Within DFT (LDA), Rb₂LiOs₂O₆ (R3̄, #148) is found to have a net spin moment of 0.09 Bohr magnetons per atom.

Experiment gives Na3P (P63/mmc) a bulk modulus of 26.5 GPa (hexagonal Na3As-type, powder, 300 K, XRD pressure-volume data). Within CHGNet 0.3.0 (machine-learned potential), hexagonal Na₃P (P6₃/mmc, #194) is found to have a bulk elastic modulus of 29 GPa.

Measurements on SiC (R3m) find a volume of 10.33 Å³/atom (diffraction). SiC (P3m1, #156) was studied in PBE+rVV10L, where its V/N equals 10.5 Å3/atom.

Within DFT (PBEsol), MgFBr (P63/mmc) (+2.4% uniaxial strain along [1-100]) is found to have an orientationally averaged effective hole mass (harmonic average) of 1.556 m_0, a strain energy of 0.151 meV per atom and a uniaxial tensile stress (negative in compression) of 0.112 GPa.

SnSi₆Ge₇ (C2, #5) (+1% biaxial strain in the (100) plane, other dimensions held) was studied in DFT (PBE) (remark: doubtful: it includes the strain energy of another functional's geometry), where its strain energy equals -5.209 meV per atom.

Experiment gives In (I4/mmm) at ambient pressure a band gap of 0 eV (a metal, no gap). In (Pm3̄m, #221) (at 1 GPa) was studied in DFT (PBEsol), where its calculated E_gap equals 0.00 eV.

In2O3 (Pnma) was studied in DFT (PBE), where its total energy with respect to the Pbcn structure equals 176.1 meV per atom.

Experiment gives LiInS2 (Pna21) a highest zone-centre phonon of 400 cm⁻¹ (at room temperature, by infrared reflectivity, on a single crystal). LiInS₂ (P3m1, #156) was studied in PET-MAD-S 1.6 (machine-learned potential) (remark: without LO-TO splitting), where its highest phonon wavenumber at q = 0 (without LO–TO splitting) equals 409 cm^-1.

MoRe2O9 (P4/mmm) (+1% biaxial strain in the (100) plane) was studied in DFT (PBEsol) (remark: doubtful), where its near-Fermi-level density of states (DOS, window half-width ≈ 0.4 eV) equals 0.174 states/eV per atom and its strain energy equals 5.018 meV per atom.

Within PBE+D3, SrCd₂As₂ (P3̄m1, #164) (+2.4% biaxial strain in the (0001) plane) (remark: without LO-TO splitting) is found to have a highest phonon wavenumber at q = 0 (without LO–TO splitting) of 156 cm^-1.

Sc₂GaBN₄ (Imm2, #44) was studied in DFT (PBE), where its near-Fermi-level density of states (DOS, window half-width ≈ 0.4 eV) equals 0.114 states/eV per atom.

NiCu₄Al₂ (R3m, #160) (+2.25% biaxial strain in the (0001) plane) was studied in EAM (force field), where its strain energy equals 5.213 meV per atom and its average in-plane stress (tensile positive) equals 2.727 GPa.

Within DFT (r2SCAN), VAl₂Ge (P4/mmm, #123) is found to have an enthalpy of formation of -0.06 eV per atom.

MgGeSn₂O₆ (R3, #146) was studied in DFT (PBEsol) (remark: doubtful: it includes the strain energy of another functional's geometry), where its enthalpy of formation equals -1.73 eV per atom.

Within rigid-ion Morse (force field), SnGe₂O₆ (C2, #5) (-1% biaxial strain in the (010) plane) is found to have a V/N of 17.8 Å3/atom.

Within DFT (PBE), Ag4CuNiSn2 (Pm) (-1.2% biaxial strain in the (001) plane) is found to have an a of 5.008 Å, a unit-cell parameter b of 4.591 Å, a c-axis lattice parameter of 6.073 Å, a density of 9.409 g/cc, a mean NN distance of 2.801 Å and a minimum first-shell distance around Ni of 2.747 Å.

In the lab, MgNb2O6 (Pbcn) shows a formation enthalpy of -2576 kJ/mol (powder, DSC heat of reaction of MgO with Nb2O5). MgNb₂O₆ (Cmmm, #65) was studied in optB88-vdW (remark: doubtful: it includes the strain energy of another functional's geometry), where its enthalpy of formation equals -3.01 eV per atom.

Within Stillinger-Weber (force field), Hg₄S₂SeTe (P3m1, #156) is found to have a Voigt–Reuss–Hill shear modulus of 17.91 GPa, a modulus of elasticity (Hill average) of 48.42 GPa, a single-crystal elastic constant C11 of 76.42 GPa, a single-crystal elastic constant C12 of 43.12 GPa, a single-crystal elastic constant C13 of 41.09 GPa and a single-crystal elastic constant C33 of 87.98 GPa.

Experimentally, YNbO4 (C2/c) has an optical gap of 4.4 eV (at an unstated temperature, from Tauc plots of transmittance, on a single crystal). Within DFT (PBEsol), YNbO₄ (P2₁, #4) (+2.25% uniaxial strain along [001]) is found to have a calculated min. direct gap of 3.034 eV.

Within GFN1-xTB (tight binding), ordered Ge₀.₁₂₅Si₀.₈₇₅ (R3, #146) (-1.5% biaxial strain in the (0001) plane) is found to have a V/N of 20.1 Å3/atom.

Within rigid-ion Morse (force field), BaSrZr2O6 (Pmm2) (remark: doubtful) is found to have a Voigt–Reuss–Hill shear modulus of 101.7 GPa, a modulus of elasticity (Hill average) of 257.0 GPa, a Poisson's ratio (Hill) of 0.263, a polycrystalline longitudinal sound velocity of 7.429 km s⁻¹, a transverse sound velocity vt of the polycrystalline aggregate of 4.212 km s⁻¹ and a θD from elastic constants of 570.8 K.

W₂Mo₂Ru₃Rh (Pm, #6) (-3.6% uniaxial strain along [100]) was studied in DFT (PBE), where its near-Fermi-level density of states (DOS, window half-width ≈ 0.2 eV) equals 0.819 states/eV per atom.

Within DFT (PBEsol), La2IrSn4 (Amm2) (+3% biaxial strain in the (010) plane) is found to have a V/N of 26.9 Å3/atom.

Within PBE+D3(BJ), TiS₂ (P3̄m1, #164) (remark: without LO-TO splitting) is found to have a highest phonon wavenumber at q = 0 (without LO–TO splitting) of 383 cm^-1.